Simulation summary

DFT (PBEsol) predicts that the (110) surface of AlSb (F-43m) (15.2 Å film) has an ionization potential (IP) of 4.85 eV. In the lab, it shows an ionisation energy of 5.22 eV ((110) face). vdW-DF2 predicts that triclinic In4AsPO10 (P1) has a computed widest gap in the density of states around E_F of 1.654 eV and a computed energy gap between occupied and unoccupied states of 1.654 eV. rSCAN predicts that P on the S site (PS) (site 1 of 3) in triclinic Be2Zn4S3Se3 (P1) (1 out of 9) (remark: doubtful: the moment doesn't fit the electron count, so bands are partly filled on this k-mesh) has a net magnetic moment of the simulation cell (spin only) of 0.662 μ_B and a maximum spin magnetic moment on a single atom of 0.118 μ_B. DFT (LDA) gives a (100)-oriented orthorhombic MgFeF4 surface (Cmmm) (13.3 Å thick film) a computed energy band gap of 0.00 eV. DFT (r2SCAN) predicts that a (11-20) slab of rhombohedral aluminum oxide (Al2O3) (R-3) (9.6 Å thick film) has an ionization potential (IP) of 7.65 eV. DFT (PBEsol) predicts that a (10-10)-oriented rhombohedral SrAg4Sb2 surface (R-3m) (4.1 Å thick film) has a surface energy γ of 0.84 J m⁻². WC predicts that the (11-20) surface of PtCoO2 (R-3m) (8.6 Å film) has a work function φ of 4.69 eV. rev-vdW-DF2 gives a (110) slab of elemental silver (Ag) (7.2 Å thick film) a density of states at the Fermi level of 0.266 states/eV per atom. PBE+D3(BJ) predicts that a 2D form of trigonal In2SeS (P-3m1) (1-layer slab) has a ΔE_f of -0.46 eV/atom. PET-MAD-S 1.6 (machine-learned potential) predicts that neutral Ga on the P site (GaP) (next to 2 Al and 2 Ga) in triclinic GaAl5P3Sb3 (P1) (24-atom host supercell, chemical potentials taken from the elemental phases) has a formation energy of 2.07 eV. HSE06@PBE gives a 2D form of aluminum nitride (AlN) a CBM depth below vacuum of 2.13 eV. HSE06@PBE predicts that a (110) film of InP (about 12 Å thick) has a computed energy band gap of 1.79 eV. DFT (PBEsol) predicts that orthorhombic Co2NiCu2 (Immm) has an a-axis length of 2.475 angstrom, a length of lattice vector b of 3.494 angstrom, a unit cell dimension c of 12.39 angstrom, a theoretical density of 9.414 g/cm^3, an average distance from each atom to its closest neighbor of 2.446 angstrom and a minimum distance between any two atoms of 2.434 angstrom. DFT (PBE) gives marcasite-type ruthenium diarsenide (Pnnm) a computed E_g (direct) of 0.791 eV. DFT (LDA) gives tetragonal Li2Mg (I4/mmm) a volume per atom of 18.9 A^3/atom. PBE+D3(BJ) predicts that B on the Ge site (BGe) (next to 1 Ge and 3 Sn) in rhombohedral SnGe3 (R3m) (1 out of 21) has a DOS within ~0.4 eV of E_F of 0.124 states/eV per atom. DFT (r2SCAN) predicts that monoclinic Mg3Cd3SeTe5 (Cm) (remark: doubtful: it includes the strain energy of another functional's geometry) has a mixing energy relative to Cd6SeTe5 and Mg6SeTe5 in the Cm structure of 2.726 meV per atom. DFT (PBEsol) predicts that YScIn2N4 (Pmm2) has a bulk modulus B of 181 GPa. DFT (r2SCAN) gives a (11-20)-oriented trigonal ScAlN2 surface (P3m1) (8.3 Å thick film) a surface energy γ of 1.55 J m⁻². DFT (PBE) gives a slab cut parallel to the (001) plane of aluminum arsenide (AlAs) (thickness ~8 Å, Sb replacing the outermost Al atoms) an average distance from each atom to its closest neighbor of 2.608 angstrom, a thickness between the outermost atoms of 6.595 angstrom and a substituent–host NN distance in the slab of 2.774 angstrom. hybrid DFT (HSE06) predicts that tetragonal PTO has a computed widest gap in the density of states around E_F of 3.216 eV and a computed energy gap between occupied and unoccupied states of 3.216 eV. DFT (PBEsol) gives a (100)-oriented tetragonal ScBS3 surface (I-4m2) (5.1 Å thick film) a DOS within ~0.2 eV of E_F of 0.201 states/eV per atom. PBE+D3 predicts that a neutral Ca vacancy in rock-salt CaTe (Fm-3m) (32-atom cell, Te-rich) (remark: doubtful: it includes the strain energy of another functional's geometry) has a formation energy of 2.26 eV. DFT (r2SCAN) predicts that Lu on the Sr site (LuSr) in cubic strontium chloride (1 out of 16) has a computed widest gap in the density of states around E_F of 5.566 eV and a computed energy gap between occupied and unoccupied states of 0.000 eV. Experimentally, undoped SrCl2 (Fm-3m) has a band gap of 7.5 eV. DFT (PBE) gives a (110)-oriented B2 TiCo surface (4.2 Å thick film) an average distance from each atom to its closest neighbor of 2.385 angstrom, a slab thickness d between the centres of the outermost atoms of 2.136 angstrom and a minimum distance between any two atoms of 2.385 angstrom. DFT (PBEsol) predicts that trigonal Si2CGe (P3m1) has a DOS within ~0.4 eV of E_F of 0.179 states/eV per atom. DFT (PBE) predicts that a (001)-oriented monoclinic GeSiN2O surface (P21) (19.2 Å thick film) has a CBM depth below vacuum of 3.66 eV. DFT (LDA) gives tetragonal Y2VPO8 (I-4m2) a m_e* of 1.63 m_e. PET-OMAD-S (machine-learned potential) gives a (100)-oriented monoclinic VW3Ge2Si6 surface (C2/m) (7.9 Å thick film) a surface energy γ of 2.19 J m⁻². DFT (PBEsol) predicts that P substituting for O (site 1 of 3) in Ta2O5 (C2/m) (20% P) has a computed widest gap in the density of states around E_F of 0.221 eV and a computed energy gap between occupied and unoccupied states of 0.000 eV. In experiments on undoped Ta2O5 (phase not stated), the band gap is 3.9 eV. DFT (PBE) predicts that a neutral Au monovacancy (VAu) (next to 2 Ag, 6 Au and 3 In) in trigonal Au3AgIn (P3m1) (30-atom host supercell, chemical potentials taken from the elemental phases) has a formation energy of 0.65 eV. DFT (r2SCAN) predicts that a (110)-oriented MgAgAs-type YAuPb surface (14.3 Å thick film) has a DOS within ~0.2 eV of E_F of 0.306 states/eV per atom.